ScS (space group P63/mmc)
functional: PBE
average volume per atom: 17.8 Å^3/atom
experiment: ScS (Fm-3m): volume = 17.23 Å³/atom (diffraction)